zinc-blende InP (space group F-43m), (110) surface, 16.6 Å film by HSE06@PBE → conduction band minimum below the vacuum level 3.89 eV [expt.: electron affinity 4.4 eV ((110) face, derived from the photoelectric threshold)]
ordered Ge1.5Si1.5N4 (space group P-6), C substitutional on N (CN) (next to 2 Ge and 1 Si), 1 out of 16 by optB86b-vdW (remark: doubtful: it includes the strain energy of another functional's geometry) → substitutional energy 3.18 eV
HfZr2W3N6 (space group P3) by DFT-LDA (remark: doubtful: it includes the strain energy of another functional's geometry) → ΔH_mix relative to HfWN2 (P-6) and ZrWN2 (P-6) -1.153 meV per atom
Li5In4, (0001) film, about 9 Å thick ({111} on the underlying cubic axes), with Zn for the outermost Li by WC+SOC (remark: doubtful) → electronic density of states near the Fermi level (within about 0.2 eV) 0.320 states/eV per atom
ScZn3 (space group P63/mmc), (0001) facet, film thickness 8.6 Å by PET-OMAD-S (machine-learned potential) → γ_surf 1.28 J/m^2
B1 PbSe, (001) facet, film thickness 12.2 Å by DFT (PBEsol) → E_vac − E_VBM 4.46 eV
L10 CuNi by DFT (PBEsol) (remark: doubtful) → electronic density of states near the Fermi level (within about 0.2 eV) 1.154 states/eV per atom
RuTi (space group Pm-3m), (110) facet, film thickness 12.8 Å by DFT (r2SCAN) (remark: doubtful: it includes the strain energy of another functional's geometry) → γ_surf 2.76 J/m^2
Ti2CN (space group C2/m), (010) facet, film thickness 7.5 Å by DFT (r2SCAN) → electron work function 3.53 eV
Hf5NbC6 (space group C2/m), (010) facet, film thickness 4.9 Å by DFT (PBE) → average nearest-neighbor distance ⟨dNN⟩ 2.237 Å, separation of the film's two opposite outermost atomic planes 3.127 Å, smallest interatomic separation 2.229 Å
Pd4ZnAl (space group Pmn21), (100) facet, film thickness 8.1 Å by PET-MAD-S 1.6 (machine-learned potential) → γ_surf 1.60 J/m^2
EuPtGa3 (space group Fmm2) by DFT (PBEsol) → electronic density of states near the Fermi level (within about 0.4 eV) 1.060 states/eV per atom, degree of spin polarisation around EF 60.13 %, largest local spin magnetic moment μ_spin 6.671 μ_B
K2MgCrF6 (space group I4/mmm) by DFT (r2SCAN) → largest local spin magnetic moment μ_spin 3.703 μ_B
ordered Sn0.5Ge1.5SiN4 (space group Pm), neutral Sn on the Si site (SnSi) (site 1 of 2), 28-site supercell by DFT (PBE) → average outward displacement of the defect's nearest neighbors 0.223 Å, maximum displacement of a host atom from its unrelaxed position 0.322 Å
Co3Ge2SeS (space group R3m) by WC → enthalpy of formation -0.21 eV/atom
GaAs by PBE+D4 → enthalpy of formation -0.31 eV/atom [expt.: formation enthalpy -71 kJ/mol (298 K)]
AlN (space group F-43m) by PET-OMAD-S+D3(BJ) (machine-learned potential) → mean atomic volume 10.3 Å3/atom [expt.: AlN (P63mc): volume 10.43 Å³/atom (diffraction)]
Ni2Si (space group Pnma), (001) surface, 7.0 Å film by DFT (PBEsol) → γ_surf 2.34 J/m^2
ordered Hf0.75Zr0.25S1.25Se0.75 (space group Pm) by r2SCAN+D3(BJ) → cell length a 8.707 Å, b-axis lattice constant 3.678 Å, c-axis length 8.809 Å, theoretical density 6.037 g cm⁻³, average nearest-neighbor distance ⟨dNN⟩ 2.568 Å, ∠(a, c) of the conventional cell 93.22 °
ordered Mg1.5Zn0.5In (space group P-62m), (010) facet, film thickness 5.0 Å by DFT (r2SCAN) → electronic density of states near the Fermi level (within about 0.2 eV) 0.361 states/eV per atom
M-type LuTaO4, Sr substitutional on Lu (SrLu), 1 out of 4 by WC (remark: doubtful: the moment doesn't fit the electron count, so bands are partly filled on this k-mesh) → total magnetic moment per cell 0.891 μ_B, largest local spin magnetic moment μ_spin 0.086 μ_B
Si, (110) facet, H-passivated thin film, t = 9.7 Å by DFT (PBE) → excess energy per unit surface area vs. the bulk and free H2 molecules 0.139 J/m^2
ordered Mg0.5Zn0.5O (space group P4/mmm), (110) facet, film thickness 6.4 Å by PBE+D3 (remark: doubtful: it includes the strain energy of another functional's geometry) → γ_surf 1.09 J/m^2
ScSbSeTe2 (space group R3m), 2D sheet, 2 ML by PBE+D3(BJ) → average nearest-neighbor distance ⟨dNN⟩ 2.880 Å, distance between the outermost atomic planes 16.77 Å, avg. interlayer spacing 9.870 Å
Ta4Co2N (space group Fd-3m), neutral B at an interstitial site (B_i), 28-site supercell, all Δμ = 0 relative to the elemental phases by vdW-DF-cx (remark: doubtful: it includes the strain energy of another functional's geometry) → formation enthalpy 0.14 eV
TiSiC2 (space group P63mc), (11-20) facet, film thickness 8.0 Å by DFT (PBEsol) → E_vac − E_VBM 4.37 eV
Al2S3 (space group R-3c) by DFT (PBE) → enthalpy of formation -1.02 eV/atom [expt.: Al2S3 (P61): formation enthalpy -724 kJ/mol (single crystal, 298 K)]
Cd3F2Br2Cl2 (space group Fmmm) by optB88-vdW → ΔH_mix relative to Cd3F2Br4 (I4/mmm) and Cd3F2Cl4 (I4/mmm) -2.235 meV per atom
ordered SnS0.5Se0.5 (space group R-3m), (11-20) facet, film thickness 8.3 Å by hybrid DFT (HSE06) → conduction band minimum below the vacuum level 3.62 eV
ordered Ga0.5Al0.5Sb (space group P3m1) by DFT (PBEsol) → cell length a 4.329 Å, c-axis length 7.118 Å, theoretical density 4.891 g cm⁻³, average nearest-neighbor distance ⟨dNN⟩ 2.654 Å, mean bond length at the Sb site for 4-fold coordination 2.657 Å
CoNiAl5 (space group Cm) by DFT (r2SCAN) → calculated energy band gap 0.00 eV
HfSnSe2Te2 (space group Pm), 2D sheet, 2 ML by DFT-LDA (remark: doubtful) → electron work function 5.20 eV